Ca3 O9 Ru1 Ti1 Zr1 (#38); HISS; magnetic moment per atom: 0.1 μB/atom
Mg2 O4 Si1 (#164), -2.4% biaxial strain in the (0001) plane, other dimensions held; rMS-RPBEl; m<sub>h</sub>* (harmonic average over directions): 3.435 m₀; energy relative to the unstrained structure: 10.66 meV per atom; mean biaxial stress (tension positive): -6.487 GPa
Al1 C2 Nb1 W2 (#194); DFT-r2SCAN (remark: doubtful: the average over energy may be far from the value at the Fermi level itself, and can even change the other way); density of states within about 0.4 eV of the Fermi energy: 0.506 states/eV per atom
Cu1 La1 Pd1 Zn1 (#160), -1.5% biaxial strain in the (0001) plane; DFT-r2SCAN; density of states within about 0.2 eV of the Fermi energy: 0.587 states/eV per atom; average v<sub>F</sub>: 5.164 10⁵ m/s; energy relative to the unstrained structure: 3.699 meV per atom; mean biaxial stress (tension positive): -1.960 GPa
Ca1 Ge4 O9 (#5), +0.5% biaxial strain in the (010) plane; DFT-PBEsol; average volume per atom: 12 Å3/atom
ordered Mo<sub>3</sub>Sn<sub>0.5</sub>Ge<sub>0.5</sub> (#123); DFT-HSE06; theoretical energy gap: 0.0 eV
Ir1 Ta9 (#12); PET-OMat-S (machine-learned potential); average volume per atom: 18 Å3/atom
Al5 As7 Ga3 P1 (#6), on the lattice of In3Al5PAs7; DFT-r2SCAN; strong-absorption edge at α = 10 × 10⁴ cm⁻¹: 2.332 eV; reflectivity at 589 nm: 33.44 %; n(589 nm): 3.723; extinction coefficient at 589 nm: 0.258; n(193 nm): 1.275; extinction coefficient at 193 nm: 2.549
C1 O2 (#60); DFT (LDA); average volume per atom: 13 Å3/atom [experimental value: C1 O2 (Pa-3): volume 14.82 Å³/atom (150 K, diffraction)]
Zr3Co2Ga3 (P-62m); DFT-r2SCAN; average volume per atom: 17 Å3/atom
B1 Li1 Se2 (#122); DFT-HSE06; theoretical min. direct gap: 2.838 eV; median energy of optical excitations: 7.150 eV
In3GaP4 (Amm2), +0.75% biaxial strain in the (001) plane; DFT-r2SCAN; average volume per atom: 24 Å3/atom
In2Si2O7 (C2/m), +1.6% uniaxial strain along [001]; DFT-HSE06; lattice parameter a: 6.613 Å; unit cell dimension b: 8.596 Å; c-axis lattice parameter: 4.793 Å; density ρ: 4.977 g cm⁻³; mean distance to the closest neighbouring atom: 1.716 Å; shortest Si–neighbor distance in the first coordination shell: 1.612 Å [experimental value: In2Si2O7 (C2/m): a = 6.626, b = 8.604, c = 4.707 Å (single crystal, 300 K, single-crystal X-ray diffraction, on the paper's own axes); unstrained In2Si2O7 (C2/m): density 5112 kg/m³]
Ca1 Li4 P2 (#65); DFT-r2SCAN (remark: doubtful: two programs disagree under PBEsol); average volume per atom: 18 Å3/atom
Hg1 In1 P1 Te1 (#160); PET-OMat-S (machine-learned potential); bulk elastic modulus: 42 GPa
Ag3 Hf3 Hg2 Mg1 Ti3 (#35), -0.5% uniaxial strain along [010]; DFT-PBEsol; density of states within about 0.4 eV of the Fermi energy: 0.643 states/eV per atom; energy relative to the unstrained structure: 0.154 meV per atom; uniaxial tensile stress (negative in compression): -0.354 GPa